Compound, Symmetry, Case, Functional, Remark, Result, measured
copper rhodium telluride (CuRh2Te4), "Fd-3m, No. 227", -, MACE-MPA-0 (machine-learned potential), -, isotropic aggregate V_P 3.760 km s⁻¹; v_t (polycrystal) 1.693 km s⁻¹; θ_D^el 196.6 K, -
intermetallic Zr5W4, "I4/mmm, No. 139", -, PET-OMAD-S (machine-learned potential), -, formation energy 0.10 eV per atom, -
Bi2Te3-type indium(III) telluride, -, -, rVV10, -, atomic volume 32.2 Å³/atom, In2Te3 (F-43m): volume 35.18 Å³/atom (diffraction)
intermetallic IrCo4Al2, "R3m, No. 160", -, PBEsol, -, ρ_calc 9.570 g/cm^3; nearest-neighbor distance averaged over all atoms 2.454 Å; cell parameter a 2.641 Å; unit-cell edge length c 41.53 Å; avg. NN distance at the Al site (12 neighbors) 2.578 Å, -
MoTa2Ge2Si4, "C2, No. 5", at 9 GPa, r2SCAN, -, density of states N(E) averaged over approximately E_F ± 0.2 eV 0.289 states/eV per atom, -
ZnBeSeTe, "Pmm2, No. 25", (010) plane strained biaxially by -1%, GW (G₀W₀@HSE06), -, computed lowest direct bandgap 2.672 eV, -
carbon disulfide, "P4_2/mnm, No. 136", at 1 GPa, HSE03, -, computed lowest direct bandgap 3.482 eV, -
tungsten boride (W2B3), "Cmcm, No. 63", -, optB86b-vdW, -, formation energy -0.21 eV per atom, -
calcium cobalt oxide (Ca3CoO6), "Fm-3m, No. 225", -, r2SCAN, -, atomic volume 12.4 Å³/atom, -
Ti2ReS3Se3, Cm, on the lattice of Hf2ReS3Se3, HSE06, -, computed band-gap energy 0.00 eV, -
intermetallic MgLaCu, "C2/m, No. 12", at 2 GPa, r2SCAN, -, density of states N(E) averaged over approximately E_F ± 0.2 eV 0.815 states/eV per atom, -
VCu3Se2Te2, "I-4m2, No. 119", -, HSE06, -, atomic volume 24.6 Å³/atom, -
B6As5Sb, "Pm, No. 6", -, HSE06, -, minimum first-shell coordination distance d_min of As 2.030 Å; longest As bond length in the first coordination shell 2.115 Å, -
intermetallic MnPt9Au2, "P4/mmm, No. 123", (100) plane strained biaxially by +1.5%, OFR2, -, computed band-gap energy 0.00 eV, -
K4AuCuAsP, Cm, at 3 GPa, r2SCAN, -, atomic volume 25.1 Å³/atom, -
Fe6InSb, P4/mmm, -, PBEsol, -, atomic volume 13.1 Å³/atom, -
intermetallic Ir3Au, "R-3m, No. 166", -, r2SCAN, -, atomic volume 15.0 Å³/atom, -
lanthanum aluminum ruthenium oxide (LaAlRu2O6), "R3, No. 146", -, SevenNet-0 (machine-learned potential), without LO-TO splitting, highest phonon wavenumber at q = 0 (without LO–TO splitting) 608 cm^-1, -
C6H12Te2, P-1, -, r²SCAN+D3(BJ), -, CBM effective mass 2.76 m0, -
intermetallic TaNi7, "Fm-3m, No. 225", under uniaxial strain of -1.5% in the [110] direction, r2SCAN, -, density of states N(E) averaged over approximately E_F ± 0.2 eV 0.851 states/eV per atom, -
intermetallic Zr2TiCu3, "P4/mmm, No. 123", -, PBEsol, -, bulk modulus K 134 GPa, -
cadmium beryllium sulfide (CdBe2S3), "Cc, No. 9", -, LC-ωPBE, -, computed band-gap energy 8.77 eV, -
calcium zirconate, "I4/mcm, No. 140", fixed SrZrO3 cell, r2SCAN, -, computed band-gap energy 4.22 eV, -
niobium tin telluride (NbSnTe4), "C2/m, No. 12", -, r²SCAN+rVV10, -, density of states N(E) averaged over approximately E_F ± 0.2 eV 0.399 states/eV per atom, -
Al4Ga4P5As3, "Pmm2, No. 25", -, r²SCAN+rVV10, -, computed band-gap energy 1.68 eV, -
intermetallic TaPt4Al5, "P4/mmm, No. 123", fixed TaNi4Al5 cell, r2SCAN, -, density of states N(E) averaged over approximately E_F ± 0.2 eV 0.275 states/eV per atom, -
barium aluminum titanium oxide (BaAl2TiO6), "R-3, No. 148", -, r2SCAN, doubtful, orientationally averaged effective hole mass (harmonic average) 2.065 m0, -
intermetallic TiNbCo5Pt, "Pmm2, No. 25", -, PET-OMat-S (machine-learned potential), -, lowest zone-centre optic mode frequency (negative when imaginary) 121.8 cm^-1, -
ytterbium nickel germanide (YbNi2Ge2), "I4/mmm, No. 139", -, r2SCAN, -, atomic volume 15.8 Å³/atom, -
C12H12N2Te2, "P-1, No. 2", at 4 GPa, HISS, -, computed band-gap energy 2.01 eV, -
La3AsS, "P2_1/m, No. 11", -, PBEsol, -, formation energy -1.45 eV per atom, -
inverse spinel Mg2TiO4, Imma, -3% biaxial strain in the (010) plane, PBEsol, -, longest Mg bond length in the first coordination shell 2.056 Å; perpendicular strain ε_⊥ along the (010) normal 2.007 %, -